1. triclinic C6H4ClNO2 (P1, No. 1), pressure: 2 GPa: DD-r²SCANH computed band gap 5.31 eV
2. orthorhombic Lu6Zn4CdSi (Cmmm, No. 65): DFT-r2SCAN elastic Debye temperature 256.0 K
3. tetragonal PtCuO4 (I4_1md, No. 109): PET-OMat-S (machine-learned potential) (remark: without LO-TO splitting) highest zone-center phonon frequency 686 cm-1
4. monoclinic indium oxide (C2/m, No. 12), pressure: 5 GPa: MS2 mean electron effective mass 0.14 m_e; vs measured: In2O3 (Ia-3) at ambient pressure: electron mass = 0.3 m_e (crystalline)
5. trigonal CoNi4Al5 (P3m1, No. 156), -1.2% biaxial strain parallel to (0001): DFT-PBEsol density of states within about 0.2 eV of the Fermi level 0.702 states/eV per atom, spin polarisation near the Fermi level -21.45 %, largest spin moment on one atom 1.066 μB, energy relative to the unstrained cell 3.299 meV/atom, mean in-plane stress, positive in tension -3.354 GPa
6. TiIrGe (P-6m2): OFR2 computed band gap 0.00 eV; vs measured: TiIrGe (Pnma): band gap = 0 eV (a metal, no gap)
7. orthorhombic Nb11W (Immm, No. 71), +1.5% axial strain in the [010] direction: DFT-r2SCAN longest distance from W to its first shell of neighbours 2.830 Å, mean transverse strain -0.669 %
8. α-nickel molybdate (C2/m, No. 12): DFT-HSE06 (remark: doubtful) hole mass (harmonic mean over directions) 1.558 m_e